Computed values

crystal & space group & case & functional & remark & result & expt. \\
\hline
TiVMo2Se4Te4 & P3m1, no. 156 & 1 + 1 superlattice & r2SCAN+rVV10 & - & density of states within about 0.4 eV of the Fermi energy 0.333 states/eV per atom; spin polarisation near the Fermi level 15.53 %; largest atomic spin magnetic moment 1.309 Bohr magnetons & - \\
MnTe & Fm-3m & - & LDA & not the ground state & density of states within about 0.4 eV of the Fermi energy 0.989 states/eV per atom; spin polarisation near the Fermi level -51.87 %; largest atomic spin magnetic moment 3.778 Bohr magnetons & MnTe (P63/mmc): ordered moment 4.62 μB (single crystal, for Mn, 2 K, single-crystal neutron diffraction) \\
FePt4Pd3 & I4/mmm, no. 139 & - & r²SCAN & - & density of states within about 0.4 eV of the Fermi energy 0.850 states/eV per atom; spin polarisation near the Fermi level -19.48 %; largest atomic spin magnetic moment 3.458 Bohr magnetons & - \\
La2AlFeO6 & R-3m, no. 166 & 2 + 2 superlattice & r²SCAN & - & density of states within about 0.4 eV of the Fermi energy 0.214 states/eV per atom; spin polarisation near the Fermi level -40.95 %; largest atomic spin magnetic moment 3.354 Bohr magnetons & - \\
V10PtRh & Pmmm, no. 47 & 1 + 1 superlattice & GGA-PBEsol & - & density of states within about 0.4 eV of the Fermi energy 0.843 states/eV per atom & - \\
Ba8PbGeP2 & P4/mmm, no. 123 & 1 + 1 superlattice & GGA-PBEsol & - & density of states within about 0.4 eV of the Fermi energy 0.645 states/eV per atom; G_VRH 9.77 GPa; Hill Young's modulus E_H 26.03 GPa; C11 39.88 GPa; C12 24.05 GPa; C13 12.90 GPa & - \\
Nb2SeS & Pmm2, no. 25 & 1 + 1 superlattice & LDA & - & density of states within about 0.4 eV of the Fermi energy 0.575 states/eV per atom & - \\
W6SnPb & Pm-3 & 1 + 1 superlattice & HSE & - & density of states within about 0.4 eV of the Fermi energy 0.409 states/eV per atom & - \\
In4SeS & Amm2, no. 38 & - & r²SCAN & - & density of states within about 0.4 eV of the Fermi energy 0.239 states/eV per atom & - \\
cubic CaNbO3 & - & - & r²SCAN & - & density of states within about 0.4 eV of the Fermi energy 0.242 states/eV per atom & - \\
AgAuIn4 & P-3m1, no. 164 & 4 + 4 superlattice & GGA-PBEsol & - & density of states within about 0.4 eV of the Fermi energy 0.317 states/eV per atom & - \\
hcp Ti & - & - & HSE & - & density of states within about 0.4 eV of the Fermi energy 0.670 states/eV per atom & - \\
CeIrSi & I41md, no. 109 & - & r²SCAN & - & density of states within about 0.4 eV of the Fermi energy 2.115 states/eV per atom & - \\
LuScMn2Ru2Si2Ge2 & C222, no. 21 & 1 + 1 superlattice & HSE & - & density of states within about 0.4 eV of the Fermi energy 0.293 states/eV per atom; spin polarisation near the Fermi level 4.44 %; largest atomic spin magnetic moment 3.644 Bohr magnetons & - \\
YPt2Ga2 & P4/nmm, no. 129 & - & v2-sregTM & - & density of states within about 0.4 eV of the Fermi energy 0.498 states/eV per atom & - \\
PdPtAuZn & P4/mmm, no. 123 & 1 + 1 superlattice & optB86b-vdW & - & density of states within about 0.4 eV of the Fermi energy 0.668 states/eV per atom & - \\
HfIn3 & I4/mmm, no. 139 & - & TM & - & density of states within about 0.4 eV of the Fermi energy 0.328 states/eV per atom & - \\
TaMoIrRh & Pmmm, no. 47 & - & HSE12 & - & density of states within about 0.4 eV of the Fermi energy 0.506 states/eV per atom & - \\
Ni2TeSe3S3 & P-31m & 2 + 2 superlattice & GGA-PBEsol & - & density of states within about 0.4 eV of the Fermi energy 0.581 states/eV per atom & - \\
HfNbSi2C4 & Pm, no. 6 & 1 + 1 superlattice & optB86b-vdW & - & density of states within about 0.4 eV of the Fermi energy 0.287 states/eV per atom & - \\
PtNi3 & P63/mmc, no. 194 & - & TASK & - & density of states within about 0.4 eV of the Fermi energy 1.391 states/eV per atom; spin polarisation near the Fermi level -80.71 %; largest atomic spin magnetic moment 0.887 Bohr magnetons & - \\
Y8ON & C2 & 1 + 1 superlattice & GGA-PBEsol & - & density of states within about 0.4 eV of the Fermi energy 1.230 states/eV per atom & - \\
MnCr & P4/mmm, no. 123 & 3 + 3 superlattice & r²SCAN & doubtful & density of states within about 0.4 eV of the Fermi energy 0.620 states/eV per atom; spin polarisation near the Fermi level -29.54 %; largest atomic spin magnetic moment 3.632 Bohr magnetons & - \\
Mg2LiY & P4/mmm, no. 123 & 1 + 1 superlattice & HSE & - & density of states within about 0.4 eV of the Fermi energy 0.612 states/eV per atom; G_VRH 18.26 GPa; Hill Young's modulus E_H 46.16 GPa; Poisson's ratio (Voigt–Reuss–Hill average) 0.264; aggregate compressional wave velocity V_P 4.818 km s⁻¹; transverse wave speed c_T in a polycrystalline solid 2.728 km s⁻¹ & - \\
A15 Mo3Ge & Pm-3n, no. 223 & - & r²SCAN & - & density of states within about 0.4 eV of the Fermi energy 0.485 states/eV per atom & - \\
Ag4PtAu & P-3m1, no. 164 & 2 + 2 superlattice & LDA & - & density of states within about 0.4 eV of the Fermi energy 0.326 states/eV per atom & - \\
TaW3 & Immm, no. 71 & - & r²SCAN & - & density of states within about 0.4 eV of the Fermi energy 0.383 states/eV per atom & - \\
TiPd2 & I4/mmm & - & GGA-PBEsol & - & density of states within about 0.4 eV of the Fermi energy 0.649 states/eV per atom & - \\
beta-MoB2 & R-3m, no. 166 & - & WC & - & density of states within about 0.4 eV of the Fermi energy 0.296 states/eV per atom & - \\
HfZrTi2Ge8 & Pmm2, no. 25 & 2 + 2 superlattice & rMS-RPBEl & doubtful: the k-mesh, or the interpolation on it, may be too coarse & density of states within about 0.4 eV of the Fermi energy 0.331 states/eV per atom & - \\
MnCu4ZnInGa & P4/mmm & 1 + 1 superlattice & AM05 & - & density of states within about 0.4 eV of the Fermi energy 0.366 states/eV per atom; spin polarisation near the Fermi level -18.79 %; largest atomic spin magnetic moment 3.265 Bohr magnetons & - \\
Rh10SnPb & Cmmm, no. 65 & 2 + 2 superlattice & BEEF-vdW & - & density of states within about 0.4 eV of the Fermi energy 1.278 states/eV per atom & - \\